Q: What does HSE12 give for the (0001) face of MgMn2F6 (magnesium manganese fluoride) (space group R-3) (10.1 Å thick)?
A: The electron affinity χ is 2.5 eV.

Task: estimate the SevenNet-l3i5 (machine-learned potential) result for the (100) face of Ti2Mo2N3 (titanium molybdenum nitride) (space group I4/mmm) (10.5 Å thick).
Answer: γ_surf 1.4 J/m²

Task: estimate the r2SCAN meta-GGA result for Ni6Ag2Co3CuSn4 (space group Cm) (remark: doubtful).
Answer: atomic volume 14 Å3/atom

Task: estimate the MACE-MPA-0+D3(BJ) (machine-learned potential) result for Ba2Sr2HfSnS8 (space group Pm).
Answer: heat of formation -1.8 eV/atom

Q: What does SCAN0 give for Ir substituting for Cd in Cu2CdSnTe4 (space group I-42m) (1 in 4) (remark: doubtful: the moment doesn't fit the electron count, so bands are partly filled on this k-mesh)?
A: The theoretical E_LUMO − E_HOMO is 0.000 eV, the total magnetic moment per cell is 0.750 μ_B and the largest on-site spin moment is 0.496 μ_B.

Task: estimate the HSE06 hybrid DFT result for the (010) surface of Rb2CaZn2Se4 (space group C2/m) (4.1 Å film).
Answer: theoretical minimum direct band gap 3.128 eV

Task: estimate the WC result for As_Se in Ag2TeS2Se (space group Cmc2_1) (1 of 4 replaced).
Answer: theoretical largest energy gap near the Fermi level 0.629 eV and theoretical E_LUMO − E_HOMO 0.000 eV

Task: estimate the HSE06 hybrid DFT result for the (10-11) face of hexagonal VB2 (3.9 Å thick).
Answer: density of electronic states g(E) within roughly 0.2 eV on either side of the Fermi level 0.204 states/eV per atom

Task: estimate the vdW-DF-C09 result for Pb_i^× in PbBrI (space group R-3m) (relative to the pure elements, supercell of 24 atoms) (remark: doubtful: it includes the strain energy of another functional's geometry).
Answer: energy of formation 1.6 eV

Q: What does MVS give for the (110) surface of Mg4Ag5Sn (space group P4/mmm) (4.8 Å film)?
A: The work function φ is 3.9 eV.

Task: estimate the r2SCAN meta-GGA result for V_Zr^× (6-fold site) in Zr4ZnN3 (zirconium zinc nitride) (space group P6_3/mmc) (48 atoms per supercell).
Answer: density of electronic states g(E) within roughly 0.4 eV on either side of the Fermi level 0.417 states/eV per atom

Q: What does SCAN give for the (010) face of CsH2N (space group P2_1/m) (10.4 Å thick)?
A: The ionisation energy is 3.1 eV.

Task: estimate the DFT (PBEsol) result for Cu2CdSiSSe3 (space group Cm).
Answer: directionally averaged hole effective mass (harmonic mean) 0.259 m_0, modulus of rigidity (Hill average) 26.33 GPa, VRH Young's modulus 70.52 GPa, νH 0.339 and polycrystalline longitudinal elastic wave velocity vl 4.529 km s⁻¹

Task: estimate the r2SCAN meta-GGA result for As substituting for Te in BaTe (space group Pm-3m) (1 in 16) (remark: doubtful: the moment doesn't fit the electron count, so bands are partly filled on this k-mesh).
Answer: total magnetic moment per cell 0.778 μ_B and largest on-site spin moment 0.401 μ_B

Task: estimate the PET-OMat-S (machine-learned potential) result for K3Na3BiSb (potassium sodium bismuth antimonide) (space group Cm).
Answer: transverse sound velocity vt of the polycrystalline aggregate 1.521 km s⁻¹ and Debye characteristic temperature from elastic data 150.6 K

Q: What does MACE-MPA-0 (machine-learned potential) give for V_Sb^× in Cs2AuSb (cesium gold antimonide) (space group Cmcm) (relative to the pure elements, supercell of 32 atoms)?
A: The energy of formation is 2.1 eV.

Task: estimate the PET-OMat-S (machine-learned potential) result for the Pd-Au-Sn compound PdAu3Sn6 (space group P3m1).
Answer: C44 13.56 GPa, νH 0.420, polycrystalline longitudinal elastic wave velocity vl 2.920 km s⁻¹, transverse sound velocity vt of the polycrystalline aggregate 1.084 km s⁻¹ and Debye characteristic temperature from elastic data 126.5 K

Task: estimate the r2SCAN+rVV10 result for HfMn2O3 (hafnium manganese oxide) (space group P-62c).
Answer: heat of formation -2.2 eV/atom

Q: What does SevenNet-l3i5+D3(BJ) (machine-learned potential) give for Ba2HgAsBi (space group Cmc2_1)?
A: The heat of formation is -0.8 eV/atom.

Q: What does r2SCAN meta-GGA give for Na2ScO6I (space group R-3)?
A: The electron effective mass is 0.70 m_0.

Task: estimate the DFT (PBEsol) result for the (010) face of V-Al compound V3Al (space group Cmmm) (6.4 Å thick).
Answer: γ_surf 2.2 J/m²

Q: What does DFT (PBEsol) give for the (100) face of Mg-Au-Ga compound Mg6AuGa (space group I4/mmm) (9.8 Å thick)?
A: The work function φ is 3.8 eV.

Q: What does HSE06 hybrid DFT give for the (11-20) surface of RhPt2Ga2 (space group P-3m1) (8.2 Å film)?
A: The work function φ is 4.8 eV.

Task: estimate the DFT (PBEsol) result for the (110) surface of Mn4FePtNi4 (space group P4/m) (9.4 Å film).
Answer: net spin moment 2.1 μB/atom

Q: What does r2SCAN meta-GGA give for the Ir-Co-Ni compound IrCo3Ni (space group R3m)?
A: The bulk modulus B is 237 GPa.

Task: estimate the DFT (PBEsol) result for the Ti-Au-Zn compound TiAuZn2 (space group Fm-3m).
Answer: density of electronic states g(E) within roughly 0.4 eV on either side of the Fermi level 0.794 states/eV per atom

Task: estimate the HSE06 hybrid DFT result for the (010) surface of SrAuIn (space group Pnma) (7.1 Å film).
Answer: density of electronic states g(E) within roughly 0.2 eV on either side of the Fermi level 0.619 states/eV per atom

Task: estimate the r2SCAN+SOC result for As_Ge in SrMg6Ge2 (strontium magnesium germanide) (space group P4/mmm) (1 of 8 replaced) (remark: doubtful: it includes the strain energy of another functional's geometry).
Answer: energy of substitution -0.8 eV

Task: estimate the WC result for Au_Co in L10 CoPt (space group P4/mmm) (1 of 16 replaced).
Answer: density of electronic states g(E) within roughly 0.4 eV on either side of the Fermi level 1.186 states/eV per atom, spin polarisation of the electronic states near the Fermi level -58.33 %, total magnetic moment per cell 34.86 μ_B and largest on-site spin moment 1.973 μ_B

Experimentally, Ba2OTe (P4/nmm) has a band gap of 2.93 eV (single crystal, optical absorption edge).
Task: estimate the HLE16 result for Ba2OTe (space group P4/nmm).
Answer: theoretical largest energy gap near the Fermi level 3.089 eV and theoretical E_LUMO − E_HOMO 3.089 eV

Task: estimate the r2SCAN meta-GGA result for the (010) face of Cd2ZnS2Te (space group Imm2) (6.3 Å thick).
Answer: γ_surf 0.4 J/m²

Q: What does r2SCAN+rVV10 give for the (001) face of pyroxene-type FeGeO3 (10.0 Å thick)?
A: The largest on-site spin moment is 3.541 μ_B.